crystal; space group; system; functional; remark; result; lab value
PbSe2; I4/mcm; (100) surface, 12.8 Å film; r2SCAN; -; ionization energy 4.92 eV; -
(110) HfTi3Ga2 surface; Pmc21; 9.5 Å film; HSE03; -; work function 3.34 eV; -
YAl; Pm-3m; -; vdW-DF-cx; -; volume 22.8 Å³/atom; -
In4Ga3AlSb8; Pm; -; HSE06; -; "calculated widest gap near the Fermi level 0.447 eV; calculated gap between filled and empty levels 0.447 eV"; -
fergusonite YNbO4; -; Ag_Y, 1 in 8; HSE06; -; "calculated widest gap near the Fermi level 3.473 eV; calculated gap between filled and empty levels 1.454 eV"; undoped YNbO4 (monoclinic fergusonite, C2/c): band gap 4.55 eV (powder, UV-vis diffuse reflectance)
Mg3La4Sc; P4/mmm; -; PBEsol; -; bulk modulus 37 GPa; -
HfZrCN; I-4m2; B_C, 1 in 8; HISS; -; density of states within about 0.4 eV of the Fermi level 0.185 states/eV per atom; -
FrLiPo; P4/nmm; -; r2SCAN+SOC; doubtful: it includes the strain energy of another functional's geometry; energy of formation -1.00 eV/atom; -
HfRhPtAl; I-4m2; Ta_Hf, 1 in 8; PET-OMAD-S (machine-learned potential); -; substitution energy 1.11 eV; -
(11-20) HfTaCN surface; P3m1; 6.2 Å film; r2SCAN; -; surface energy 3.18 J/m2; -
Sr6Co2C6P5N; Pm; -; r2SCAN50; -; calculated band gap 2.41 eV; -
(110) Ta3Ru2Al surface; P4/mmm; 4.2 Å film; HSE12s+SOC; -; work function 4.40 eV; -
(11-20) InGaNAs surface; R3m; 5.6 Å film; r2SCAN+D3(BJ); -; ionization energy 5.03 eV; -
ZrV2SnSe8; C2; sheet, 1 layer; r2SCAN+D3(BJ); -; cleavage energy 0.38 J/m2; -
TiVN; P3m1; Va_Ti^{0}, 27-atom cell; BEEF-vdW; -; density of states within about 0.4 eV of the Fermi level 0.672 states/eV per atom; -
WAs2; C2/m; Ta_W, 8.33% Ta; r2SCAN; -; "lattice constant a 9.100 Å; lattice constant b 3.360 Å; lattice constant c 7.705 Å; mean distance from the doped site to its 11 nearest neighbours 2.826 Å; change in volume per atom 0.543 %"; -
La4CoPd; P2/m; -; MACE-MPA-0 (machine-learned potential); -; volume 31.7 Å³/atom; -
(11-20) SrYZn2Ga2 surface; P-3m1; 8.9 Å film; MACE-MPA-0 (machine-learned potential); -; surface energy 0.99 J/m2; -
RuRh2; I4/mmm; v_Rh^{0}, 27-atom cell, Ru-rich; HSE06; doubtful: it includes the strain energy of another functional's geometry; defect formation energy 2.96 eV; -
Cd3Zn2S2Te3; R3m; -; Stillinger-Weber (force field); -; bulk modulus 57 GPa; -
Pb7S2Se2Te3; P-1; -; r2SCAN; -; "lattice constant a 4.423 Å; lattice constant b 9.973 Å; lattice constant c 10.83 Å"; -
alpha-Li2IrO3; C2/m; (010) surface, 8.4 Å film; r2SCAN+rVV10; -; ionization energy 5.50 eV; -
Hg3Zn3SeS3Te2; Cm; -; PET-OMat-S (machine-learned potential); -; "shear modulus (Hill average) 18.42 GPa; Young's modulus (Hill average) 48.85 GPa; highest zone-centre vibration of the computed cell 279.4 cm⁻¹; energy of mixing from Hg3Zn3Se4Te2 and Hg3Zn3S4Te2 in the Cm structure 0.017 meV/atom; Poisson's ratio (Hill average) 0.326; longitudinal speed of sound in a polycrystal 3.378 km/s"; -
KAuTe2; P4/mbm; -; PET-OMAD-S (machine-learned potential); -; volume 32.0 Å³/atom; -
(10-10) Ca3IrIn3Ge2 surface; P-62m; 6.3 Å film; optB88-vdW; doubtful: it includes the strain energy of another functional's geometry; surface energy 1.03 J/m2; -
ZrNbAlC; P-3m1; Sn_Al, 1 in 8; HSE06; -; substitution energy -0.36 eV; -
(001) LaIrIn2 surface; Cmcm; 16.3 Å film; r2SCAN+SOC; doubtful: it includes the strain energy of another functional's geometry; surface energy 1.12 J/m2; -
GaAlBAs3; Pm; -; HSE06; -; "density 4.725 g/cm³; mean distance to the nearest neighbour 2.234 Å; lattice constant a 6.660 Å; lattice constant b 3.775 Å; lattice constant c 9.289 Å; β of the conventional cell 90.35 °"; -
AlSiCN; P3m1; (11-20) surface, 7.7 Å film; HSEsol; doubtful: it includes the strain energy of another functional's geometry; surface energy 2.78 J/m2; -
Cu; C2/m; Fe_Cu (site 1 of 2), 1 in 27; r2SCAN; -; substitution energy 0.76 eV; -
ScTiCu4Al2; I41/amd; -; r2SCAN; -; "lattice constant a 6.077 Å; lattice constant c 12.10 Å; density 5.963 g/cm³; mean distance to the nearest neighbour 2.593 Å; shortest distance between two atoms 2.574 Å"; -
(11-20) Na2ZrTeO6 surface; R-3; 11.1 Å film; HSE06; -; calculated band gap 4.08 eV; -